Within DFT-LDA, a neutral Ba-site vacancy (VBa) (site 1 of 2) in Ba2RhNi [R3m, rhombohedral] (calculated in a cell of 28 atoms) is found to have a DOS within ~0.4 eV of E_F of 1.121 states/eV per atom, a cell spin magnetic moment of 0.001 Bohr magnetons and a maximum spin magnetic moment on a single atom of 0.001 Bohr magnetons. Within r2SCAN meta-GGA, Li substituting for Pt in L12 Pt3Ag [Pm-3m] (8.33% Li) is found to have a lattice parameter a of 3.958 Å, a doped-site bond distance d_avg, averaged over the 12 nearest neighbours of 2.782 Å and a lattice volume change on a per-atom basis of -0.717 %. the (010) Pd3Ge surface [Pnma, orthorhombic] (7.8 Å thick film) was studied in HSE06 hybrid DFT, where its DOS within ~0.2 eV of E_F equals 0.330 states/eV per atom. Y5ScIn2N2 [I4/mmm, tetragonal] was studied in r2SCAN meta-GGA, where its formation enthalpy equals -1.22 eV/atom. Within HSEsol, the (010) InGaAl3Sb5 surface [Imm2, orthorhombic] (4.4 Å thick film) is found to have a calculated lowest direct band-gap energy E_dir of 1.648 eV. the (10-10) Cs2ThI6 surface [P-3m1, trigonal] (7.2 Å thick film) was studied in GGA-PBEsol, where its surface energy γ equals 0.07 J m-2. A Cu atom occupying a Ge lattice site (CuGe) in Ba2Ga3Al4Ge [P-4m2, tetragonal] (1 out of 4) was studied in GGA-PBEsol, where its substitutional energy equals 0.40 eV. Within r²SCAN+D3(BJ)-ATM, the (11-20) CaSnTeO6 surface [P312, trigonal] (7.9 Å thick film) is found to have a VBM depth below vacuum of 7.19 eV. Within r2SCAN meta-GGA, SrNi2ZnF8 [Cmmm] is found to have a net spin moment of 0.33 μ_B/atom. Within r2SCAN meta-GGA, NbVAu10 [C2/m, monoclinic] (remark: not the ground state) is found to have a mass density of 16.74 g/cc, an avg. NN distance r_NN of 2.838 Å, a lattice parameter a of 8.490 Å, a cell parameter along the b axis of 8.100 Å, a c lattice constant of 6.463 Å and a conventional unit cell angle β of 109.3 degrees. Within GGA-PBEsol, MgMoN2 [P6_3/mmc, hexagonal] is found to have a mean atomic volume of 9.6 A^3/atom. Experimentally, MgMoN2 (P63/mmc) has a volume of 9.68 Å³/atom (298 K, diffraction). the (010) CoCu2Al surface [C2/m, monoclinic] (8.1 Å thick film) was studied in r²SCAN+rVV10, where its DOS within ~0.2 eV of E_F equals 0.393 states/eV per atom, its spin polarisation of the electronic states near the Fermi level equals -14.99 % and its maximum spin magnetic moment on a single atom equals 1.861 Bohr magnetons. A N atom occupying an O lattice site (NO) in rutile ruthenia (x_N = 25%) was studied in optB88-vdW, where its DOS within ~0.4 eV of E_F equals 0.847 states/eV per atom. Cu2GeSSe2 [Cmc2_1, orthorhombic] was studied in PET-OMat-S (machine-learned potential), where its K_0 equals 63 GPa. NpSi3 [P4/mmm] was studied in DFT-LDA, where its DOS within ~0.4 eV of E_F equals 1.185 states/eV per atom and its maximum spin magnetic moment on a single atom equals 1.988 Bohr magnetons. Within HSE06+D3(BJ), a neutral Hf-on-Sn antisite defect (HfSn) (site 1 of 2) in HfSnS4 [P3m1, trigonal] (calculated in a cell of 48 atoms) is found to have a calculated width of the largest electronic gap close to E_F of 1.440 eV and a calculated E_LUMO − E_HOMO of 1.440 eV. Within BLYP, the (110) surface of La3ZnIn2 [P4/mmm] (8.0 Å film) (remark: doubtful: it includes the strain energy of another functional's geometry) is found to have a surface energy γ of 0.64 J m-2. Within r2SCAN meta-GGA, a neutral Si-site vacancy (VSi) (site 2 of 2) in Si2GeN4 [P2_1/m, monoclinic] (calculated in a cell of 28 atoms) (remark: doubtful) is found to have a maximum spin magnetic moment on a single atom of 0.667 Bohr magnetons. CrBO4 [I-4, tetragonal] was studied in MS1, where its maximum spin magnetic moment on a single atom equals 1.022 Bohr magnetons. The (010) surface of PtAl3 [Pnma] (11.5 Å film) was studied in HSE06 hybrid DFT (remark: doubtful: it includes the strain energy of another functional's geometry), where its surface energy γ equals 1.56 J m-2. the (11-20) Y3Se2 surface [R-3m, rhombohedral] (5.8 Å thick film) was studied in GGA-PBEsol, where its surface energy γ equals 1.03 J m-2. MgAg2SiS4 [I-42m, tetragonal] was studied in optB88-vdW, where its calculated VBM–CBM gap equals 1.48 eV. Al substituting for Nb in fergusonite LaNbO4 [C2/c] (1 in 4) was studied in HSE06 hybrid DFT, where its calculated width of the largest electronic gap close to E_F equals 3.276 eV, its calculated E_LUMO − E_HOMO equals 1.944 eV, its cell spin magnetic moment equals 2 Bohr magnetons and its maximum spin magnetic moment on a single atom equals 0.759 Bohr magnetons. Measurements on undoped LaNbO4 (monoclinic fergusonite, C2/c) find a band gap of 4.35 eV (powder, UV-vis diffuse reflectance). A neutral Al-on-Y antisite defect (AlY) in YSc2RhAl3Si2 [Amm2, orthorhombic] (calculated in a cell of 36 atoms) was studied in HSE06 hybrid DFT, where its DOS within ~0.4 eV of E_F equals 0.245 states/eV per atom. Within DD-PBE0, CdZn2S3 [Imm2, orthorhombic] is found to have a calculated width of the largest electronic gap close to E_F of 2.930 eV and a calculated E_LUMO − E_HOMO of 2.930 eV. the (11-20) Fe3Co2Ni2 surface [R3m, rhombohedral] (6.2 Å thick film) was studied in r2SCAN meta-GGA, where its surface energy γ equals 2.31 J m-2. A neutral H interstitial in CsKPdH4 [I-4m2] (56-atom cell) was studied in AM05, where its cell spin magnetic moment equals 1 Bohr magnetons and its maximum spin magnetic moment on a single atom equals 0.311 Bohr magnetons. A neutral Si-on-Au antisite in BaAu2SiSe4 [I222] (32-atom cell) was studied in GGA-PBEsol (remark: doubtful: the moment doesn't fit the electron count, so bands are partly filled on this k-mesh), where its cell spin magnetic moment equals 0.812 Bohr magnetons and its maximum spin magnetic moment on a single atom equals 0.135 Bohr magnetons. A Zn atom occupying a Co lattice site (ZnCo) in Y2CoNiB2N2 [P-4m2, tetragonal] (1 out of 4) was studied in r²SCAN+rVV10, where its DOS within ~0.4 eV of E_F equals 0.340 states/eV per atom. the (001) Mg5In2Sn2 surface [C2/m, monoclinic] (18.5 Å thick film) was studied in r2SCAN meta-GGA, where its E_vac − E_F equals 3.72 eV. A Sb atom occupying an In lattice site (SbIn) (site 1 of 2) in In3Ga2Te5 [C2/m, monoclinic] (x_Sb = 11.1%) was studied in r2SCAN meta-GGA, where its lattice parameter a equals 14.27 Å, its cell parameter along the b axis equals 4.320 Å, its c lattice constant equals 10.59 Å, its doped-site bond distance d_avg, averaged over the 6 nearest neighbours equals 3.091 Å and its lattice volume change on a per-atom basis equals 0.571 %. A Pb atom occupying a Sb lattice site (PbSb) in CsCaSbCl6 [P312, trigonal] (x_Pb = 25%) was studied in GGA-PBEsol, where its cell spin magnetic moment equals 1 Bohr magnetons and its maximum spin magnetic moment on a single atom equals 0.197 Bohr magnetons.